Relaxed structures from a DFT study of AlP (F-43m) with Ge on 1.56% of the P sites (3.8×10²⁰ cm⁻³); periodic array of neutral dopants, at the undoped r2SCAN lattice

They can include metastable forms, forms that only their symmetry keeps from distorting, and reference structures, such as a clean host or a free molecule. Many lattices were held, and may come from another functional.

A doped cell (64 Al, 1 Ge and 63 P atoms, net moment 1 μB), relaxed in r2SCAN on the undoped crystal's lattice:
128
Lattice="0 10.9567 10.9567 10.9567 0 10.9567 10.9567 10.9567 0" pbc="T T T"
Al 0.001 0.001 0.001
Al 2.738 2.738 0.001
Al 5.478 5.478 0
Al 8.218 8.218 0
P 1.37 1.37 1.371
P 4.109 4.109 1.37
P 6.848 6.848 1.37
P 9.587 9.587 1.37
Al 2.739 0 2.739
Al 0 2.739 2.739
Al 5.477 2.741 2.74
Al 2.741 5.477 2.74
Al 8.218 5.478 2.739
Al 5.478 8.218 2.739
Al 10.955 8.219 2.74
Al 8.219 10.955 2.74
P 4.109 1.369 4.109
P 1.369 4.109 4.109
P 6.848 4.109 4.109
P 4.109 6.848 4.109
P 9.587 6.848 4.109
P 6.848 9.587 4.109
P 12.327 9.587 4.109
P 9.587 12.327 4.109
Al 5.478 0 5.478
Al 2.739 2.739 5.478
Al 8.216 2.738 5.479
Al 0 5.478 5.478
Al 5.477 5.477 5.477
Al 10.958 5.479 5.479
Al 2.738 8.216 5.479
Al 8.219 8.219 5.477
Al 13.696 8.218 5.478
Al 5.479 10.958 5.479
Al 10.957 10.957 5.478
Al 8.218 13.696 5.478
P 6.847 1.37 6.848
P 4.109 4.109 6.848
P 9.569 4.127 6.846
P 1.37 6.847 6.848
P 6.848 6.848 6.843
P 12.326 6.849 6.848
P 4.127 9.569 6.846
P 9.587 9.587 6.848
P 15.065 9.587 6.848
P 6.849 12.326 6.848
P 12.326 12.326 6.848
P 9.587 15.065 6.848
Al 8.216 0.001 8.216
Al 5.478 2.739 8.218
Al 2.739 5.478 8.218
Al 8.209 5.487 8.219
Al 13.695 5.479 8.216
Al 0.001 8.216 8.216
Al 5.487 8.209 8.219
Al 10.957 8.218 8.218
Al 16.434 8.219 8.219
Al 8.218 10.957 8.218
Al 13.696 10.957 8.218
Al 5.479 13.695 8.216
Al 10.957 13.696 8.218
Al 8.219 16.434 8.219
Al 10.917 2.779 8.258
Al 2.779 10.917 8.258
P 9.569 1.368 9.605
P 6.847 4.11 9.588
P 12.328 4.127 9.605
P 4.11 6.847 9.588
P 9.586 6.849 9.588
P 15.065 6.848 9.587
P 1.368 9.569 9.605
P 6.849 9.586 9.588
P 12.326 9.587 9.587
P 17.804 9.587 9.587
P 4.127 12.328 9.605
P 9.587 12.326 9.587
P 15.065 12.327 9.587
P 6.848 15.065 9.587
P 12.327 15.065 9.587
P 9.587 17.804 9.587
Al 5.478 5.478 10.956
Al 10.955 5.487 10.966
Al 8.218 8.218 10.956
Al 13.698 8.219 10.956
Al 5.487 10.955 10.966
Al 10.957 10.957 10.956
Al 16.434 10.955 10.956
Al 8.219 13.698 10.956
Al 13.696 13.696 10.956
Al 19.165 13.697 10.966
Al 10.955 16.434 10.956
Al 13.697 19.165 10.966
P 9.586 4.11 12.327
P 6.848 6.848 12.326
P 12.331 6.848 12.326
P 4.11 9.586 12.327
P 9.586 9.586 12.326
P 15.065 9.587 12.326
P 6.848 12.331 12.326
P 12.326 12.326 12.325
P 17.805 12.321 12.326
P 9.587 15.065 12.326
P 15.066 15.066 12.326
P 12.321 17.805 12.326
Al 8.218 5.478 13.696
Al 5.478 8.218 13.696
Al 10.955 8.209 13.687
Al 8.209 10.955 13.687
Al 13.695 10.958 13.695
Al 10.958 13.695 13.695
Al 16.444 13.697 13.687
Al 13.697 16.444 13.687
P 12.328 9.569 15.047
P 9.569 12.328 15.047
P 15.083 12.324 15.047
P 12.324 15.083 15.047
P 9.586 6.847 15.065
P 6.847 9.586 15.065
P 17.805 15.066 15.065
P 15.066 17.805 15.065
Al 10.917 10.917 16.395
Al 13.736 13.736 16.395
Al 16.444 16.444 16.433
Al 19.165 19.165 16.433
P 9.569 9.569 17.806
Ge 12.326 12.326 17.805
P 15.083 15.083 17.806
P 17.805 17.805 17.809

A doped cell (64 Al, 1 Ge and 63 P atoms, net moment 1 μB), relaxed in r2SCAN on the undoped crystal's lattice:
128
Lattice="0 10.9567 10.9567 10.9567 0 10.9567 10.9567 10.9567 0" pbc="T T T"
Al 2.741 2.741 0
Al 5.48 5.48 0
P 1.371 1.371 1.369
P 4.111 4.111 1.37
P 6.85 6.85 1.368
P 9.592 9.592 1.361
Al 2.741 0.002 2.738
Al 0.002 2.741 2.738
Al 5.478 2.742 2.74
Al 2.742 5.478 2.74
Al 8.217 5.48 2.738
Al 5.48 8.217 2.738
Al 10.956 8.223 2.736
Al 8.223 10.956 2.736
P 4.109 1.371 4.108
P 1.371 4.109 4.108
P 6.848 4.111 4.107
P 4.111 6.848 4.107
P 9.587 6.853 4.104
P 6.853 9.587 4.104
P 12.327 9.59 4.108
P 9.59 12.327 4.108
Al 5.48 0.002 5.477
Al 2.74 2.74 5.477
Al 8.217 2.741 5.477
Al 0.002 5.48 5.477
Al 5.478 5.478 5.475
Al 10.942 5.489 5.489
Al 2.741 8.217 5.477
Al 8.218 8.218 5.477
Al 13.694 8.221 5.481
Al 5.489 10.942 5.489
Al 10.957 10.957 5.479
Al 8.221 13.694 5.481
P 6.849 1.371 6.846
P 4.109 4.109 6.847
P 9.552 4.143 6.849
P 1.371 6.849 6.846
P 6.847 6.847 6.842
P 12.325 6.851 6.849
P 4.143 9.552 6.849
P 9.587 9.587 6.848
P 15.067 9.59 6.847
P 6.851 12.325 6.849
P 12.327 12.327 6.847
P 9.59 15.067 6.847
Al 5.48 2.741 8.216
Al 10.931 2.828 8.244
Al 2.741 5.48 8.216
Al 8.2 5.494 8.221
Al 13.685 5.489 8.232
Al 5.494 8.2 8.221
Al 10.953 8.218 8.221
Al 16.438 8.223 8.218
Al 2.828 10.931 8.244
Al 8.218 10.953 8.221
Al 13.695 10.957 8.217
Al 5.489 13.685 8.232
Al 10.957 13.695 8.217
Al 8.223 16.438 8.218
P 9.583 1.381 9.591
P 6.844 4.109 9.59
P 12.326 4.143 9.622
P 4.109 6.844 9.59
P 9.585 6.848 9.59
P 15.07 6.853 9.587
P 1.381 9.583 9.591
P 6.848 9.585 9.59
P 12.327 9.587 9.587
P 17.814 9.592 9.582
P 4.143 12.326 9.622
P 9.587 12.327 9.587
P 15.067 12.327 9.585
P 6.853 15.07 9.587
P 12.327 15.067 9.585
P 9.592 17.814 9.582
Al 10.954 5.494 10.974
Al 8.218 8.218 10.957
Al 13.697 8.218 10.956
Al 5.494 10.954 10.974
Al 10.953 10.953 10.956
Al 16.438 10.956 10.951
Al 8.218 13.697 10.956
Al 13.694 13.694 10.953
Al 19.169 13.699 10.962
Al 10.956 16.438 10.951
Al 16.432 16.432 10.961
Al 13.699 19.169 10.962
P 9.584 4.109 12.33
P 6.847 6.847 12.328
P 12.332 6.847 12.327
P 4.109 9.584 12.33
P 9.585 9.585 12.326
P 15.07 9.587 12.322
P 6.847 12.332 12.327
P 12.325 12.325 12.323
P 17.803 12.323 12.328
P 9.587 15.07 12.322
P 15.06 15.06 12.331
P 12.323 17.803 12.328
Al 10.954 8.2 13.681
Al 13.685 10.942 13.685
Al 8.2 10.954 13.681
Al 10.942 13.685 13.685
Al 16.436 13.693 13.695
Al 13.693 16.436 13.695
Al 19.17 16.432 13.699
Al 16.432 19.17 13.699
P 12.326 9.552 15.031
P 9.552 12.326 15.031
P 9.584 6.844 15.065
P 6.844 9.584 15.065
P 15.067 12.302 15.064
P 12.302 15.067 15.064
P 17.8 15.06 15.071
P 15.06 17.8 15.071
Al 10.931 10.931 16.346
Al 13.753 13.753 16.378
Al 16.436 16.436 16.438
Al 19.169 19.169 16.432
P 9.583 9.583 17.793
P 15.067 15.067 17.828
P 17.803 17.803 17.808
Ge 12.265 12.265 17.866
Al 10.965 8.229 19.166
Al 8.229 10.965 19.166
Al 10.965 10.965 21.902
Al 19.177 19.177 21.911
